| Crystal | Space group | Case | experiment | Method | Remark | Calculated E_g (direct) [eV] |
|---|---|---|---|---|---|---|
| ilmenite CdO₃Ti(101̄1) surface | R3̄, no. 148 | 13.0 Å thick film | CdO3Ti (R-3): band gap 4.0 eV (film, 151.04 nm, UV-Vis transmission) | DFT-r2SCAN | - | 3.420 |
| trigonal ordered Si₀.₅Ge₀.₂₅Sn₀.₂₅(112̄0) surface | P3m1, no. 156 | film thickness: 8.1 Å, termination: H | - | DFT-PBEsol | - | 1.793 |
| MoSeTe | P63mc | - | - | DFT-HSE06 | - | 1.821 |
| tetragonal AlB₂N₃(100) surface | I4̄m2, no. 119 | 4.1 Å thick film | - | PBEsol+D3 | doubtful: the gap is so narrow that the bands may be crossed or inverted | 0.030 |
| MgO | Fm-3m | (001) surface, 6.3 Å film | bulk MgO (cubic, Fm-3m): band gap 7.5 eV | DFT-r2SCAN | - | 4.154 |
| monoclinic ordered GeS₀.₄Te₀.₆(010) surface | Cm, no. 8 | 8.0 Å thick film | - | DFT-PBEsol | - | 0.767 |
| monoclinic BeS₂Sn | Cm, no. 8 | isolated sheet, 1-layer-thick film | - | PBE+D3 | - | 2.893 |
| rhombohedral Pb₄S₂Se₃Sn(112̄0) surface | R3̄m, no. 166 | 4.3 Å thick film | - | DFT-PBEsol | - | 1.455 |
| orthorhombic ordered Ge₀.₅Si₀.₅O₂(100) surface | Pmn2₁, no. 31 | 8.4 Å thick film | - | DFT-PBEsol | - | 1.073 |
| CsRbAu2Se2 | - | (010) film, about 11 Å thick (on the ordered crystal's own axes), with Ag for the outermost Rb | - | DFT-PBE | - | 1.043 |
| monoclinic AuH₄Li₃O₄ | Cm, no. 8 | isolated sheet, 2 monolayers | - | PBE0@PBE | - | 3.718 |
| hexagonal ordered GaSe₀.₅S₀.₅ | P6₃mc, no. 186 | isolated sheet, 3 monolayers | - | HSE06@PBE | - | 2.166 |
| 4H-SZn(101̄0) surface | P6₃mc, no. 186 | 6.7 Å thick film | bulk SZn (4H, P63mc): band gap 3.85 eV | HSEsol | - | 3.211 |
| monoclinic NbO₅V(010) surface | Cm, no. 8 | 7.4 Å thick film | - | DFT-HSE06 | - | 3.534 |
| epsilon-InSe | - | - | band gap 1.31 eV (4 K, near-band-edge photoluminescence peak) | DFT (LDA) | doubtful: the gap is so narrow that the bands may be crossed or inverted | 0.098 |
| SrCaSTe | R3m | - | - | PBE0@PBE | - | 3.930 |